{"compound": "ordered Sn0.5Ge0.25Si0.25O2", "space_group": "#35", "system": "uniaxially strained by -3% along [001]", "method": "PBEsol", "computed bandgap energy [eV]": 1.69}
{"compound": "wurtzite CdTe", "space_group": "#186", "method": "r2SCAN", "elastic tensor component C13 [GPa]": 26.73, "elastic tensor component C33 [GPa]": 70.69, "elastic tensor component C44 [GPa]": 11.87, "Poisson's ratio (Voigt–Reuss–Hill average)": 0.344, "longitudinal sound velocity v_l (polycrystalline) [km/s]": 3.228, "polycrystalline transverse sound velocity [km/s]": 1.573, "expt.": "CdTe (zincblende, F-43m): Poisson's ratio 0.41, longitudinal speed of sound 3.35 km/s, transverse speed of sound 1.7 km/s (300 K)"}
{"compound": "SnPb2S3", "space_group": "#139", "system": "uniaxially strained by +0.75% along [001]", "method": "LDA", "cell volume per atom [Å³ per atom]": 24.2}
{"compound": "CdSnGe2O7", "space_group": "#5", "system": "uniaxially strained by -1% along [100]", "method": "PBEsol", "electron effective mass [m₀]": 0.24}
{"compound": "ScAlN2", "space_group": "P3m1", "method": "PBE", "crystal density [g/cm^3]": 3.298, "average nearest-neighbor distance [Å]": 1.953, "a [Å]": 3.340, "c-axis length [Å]": 5.210, "average of the 4 shortest interatomic distances from the Al site [Å]": 1.967}
{"compound": "ordered Hg0.5Zn0.5S0.5Te0.5", "space_group": "#25", "system": "biaxially strained by +1.6% in the (001) plane", "method": "PET-OMat-S+D3(BJ) (machine-learned potential)", "lowest zone-center optical phonon frequency (negative if imaginary) [1/cm]": 30.09}
{"compound": "VOCl", "system": "sheet", "method": "vdW-DF-C09", "magnetic moment [μB per atom]": 0.67}
{"compound": "TaVRu2", "space_group": "#123", "system": "biaxially strained by -2.25% in the (001) plane", "method": "r2SCAN", "a [Å]": 2.877, "c-axis length [Å]": 6.910, "crystal density [g/cm^3]": 12.60, "average nearest-neighbor distance [Å]": 2.600, "min. Ru–1NN distance [Å]": 2.526, "ε_zz (z normal to the (001) plane) [%]": 2.554}
{"compound": "KScF4", "space_group": "#119", "method": "PET-MAD-S 1.6 (machine-learned potential)", "cell volume per atom [Å³ per atom]": 16.1, "expt.": "KScF4 (C2/m): volume 16.71 Å³/atom (293 K, diffraction)"}
{"compound": "La2CoMnO6", "space_group": "#225", "method": "PBE", "remark": "doubtful: it includes the strain energy of another functional's geometry", "E_f [eV atom⁻¹]": -2.37}
{"compound": "Ti5Si3C", "space_group": "P63/mcm", "system": "+1% biaxial strain in the (0001) plane", "method": "PBEsol", "ε_zz (z normal to the (0001) plane) [%]": -0.518}
{"compound": "cinnabar-type HgSe", "method": "r2SCAN", "remark": "doubtful", "electron effective mass [m₀]": 0.61, "expt.": "HgSe (F-43m): electron mass 0.03 m_e (density-of-states)"}
{"compound": "ordered In0.5Ga0.5S0.25Se0.75", "space_group": "#160", "system": "biaxially strained by -1.6% in the (0001) plane", "method": "PBE+D3(BJ)", "a [Å]": 3.790, "c-axis length [Å]": 49.01, "crystal density [g/cm^3]": 5.215, "average nearest-neighbor distance [Å]": 2.527, "min. Se–1NN distance [Å]": 2.483, "distance from selenium to the furthest atom in its first coordination sphere [Å]": 2.611}
{"compound": "SrTiSi2", "space_group": "#26", "method": "PET-OMAD-S (machine-learned potential)", "Hill shear modulus [GPa]": 49.03, "Hill-averaged Young's modulus [GPa]": 115.9}
{"compound": "Eu4Ir7As6", "space_group": "#229", "method": "PBE+U", "a [Å]": 8.577}
{"compound": "AuCu3-type ScIn3", "space_group": "Pm-3m", "system": "-1% biaxial strain in the (111) plane", "method": "r2SCAN", "cell volume per atom [Å³ per atom]": 22.5, "expt.": "unstrained ScIn3 (Pm-3m): volume 22.18 Å³/atom (diffraction)"}
{"compound": "21R-SiC", "system": "under biaxial strain of +3.6% in the (0001) plane, other dimensions fixed", "method": "PBE", "average nearest-neighbor distance [Å]": 1.913, "min. Si–1NN distance [Å]": 1.911, "distance from silicon to the furthest atom in its first coordination sphere [Å]": 1.953}
{"compound": "BaO", "space_group": "#129", "method": "r2SCAN+rVV10", "electron effective mass [m₀]": 0.73, "expt.": "BaO (phase not stated): electron mass 0.86 m_e (500 to 700 K, polaron, Hall mobility)"}
{"compound": "MnFeCo2Ni4", "space_group": "Pmm2", "system": "+2.4% uniaxial strain along [001]", "method": "MEAM (force field)", "strain energy E_s [meV/atom]": 3.245, "uniaxial normal stress (compression negative) [GPa]": 3.893}
{"compound": "ordered In0.5Ga0.5S", "space_group": "#187", "system": "biaxially strained by +2% in the (0001) plane", "method": "PBE+D3", "electron effective mass [m₀]": 0.13}
{"compound": "PdNi2", "space_group": "#71", "system": "uniaxially strained by +1.5% along [001]", "method": "PBEsol", "DOS near E_F (about ±0.2 eV) [states/eV per atom]": 1.725, "mean carrier speed at the Fermi energy [10⁵ m/s]": 2.276, "spin polarisation in the vicinity of the Fermi level [%]": -81.88, "highest spin moment of any atom [μB]": 0.778}
{"compound": "Ga2Al2N2AsP", "space_group": "#3", "system": "under biaxial strain of +1.5% in the (001) plane, other dimensions fixed", "method": "r2SCAN", "remark": "doubtful", "DOS near E_F (about ±0.2 eV) [states/eV per atom]": 0.059}
{"compound": "MnSnO3", "space_group": "#161", "system": "biaxially strained by -3% in the (0001) plane", "method": "rigid-ion Morse (force field)", "strain energy E_s [meV/atom]": 19.89, "mean in-plane stress (negative in compression) [GPa]": -9.225}
{"compound": "ordered Mg0.5Cd0.5S0.25Se0.25Te0.5", "space_group": "#25", "system": "biaxially strained by -1% in the (001) plane", "method": "HSE06@PBE", "computed E_g (direct) [eV]": 1.845}
{"compound": "TiSiO4", "space_group": "#65", "method": "HSE06", "computed bandgap energy [eV]": 2.64}
{"compound": "RuCo8Ni", "space_group": "#156", "method": "PBE", "DOS near E_F (about ±0.2 eV) [states/eV per atom]": 0.915, "spin polarisation in the vicinity of the Fermi level [%]": -48.94, "highest spin moment of any atom [μB]": 1.762}
{"compound": "MgZn4O5", "space_group": "R-3m", "system": "+3.38% shear strain between [0001] and [11-20]", "method": "PBE", "m_h* (harmonic average over directions) [m₀]": 1.104, "strain energy E_s [meV/atom]": 2.062, "shear component of the stress tensor [GPa]": 1.926}
{"compound": "HfSnO4", "space_group": "#65", "system": "uniaxially strained by +2.4% along [100]", "method": "PBEsol", "computed bandgap energy [eV]": 2.14}
{"compound": "MgTaNbO6", "space_group": "P-421m", "system": "+3% biaxial strain in the (100) plane", "method": "HSE06", "computed bandgap energy [eV]": 3.76}
{"compound": "NbWTi2O8", "space_group": "Imm2", "system": "+1% uniaxial strain along [010]", "method": "PBE", "a [Å]": 6.731, "unit cell dimension b [Å]": 6.854, "c-axis length [Å]": 5.906, "crystal density [g/cm^3]": 6.100, "average nearest-neighbor distance [Å]": 1.991, "min. Ti–1NN distance [Å]": 1.981}
{"compound": "BaSnZr2O6", "space_group": "#123", "method": "LDA", "cell volume per atom [Å³ per atom]": 14.1}
{"compound": "AlB3N4", "space_group": "Pm", "method": "GW (G₀W₀@PBEsol)", "computed bandgap energy [eV]": 4.23}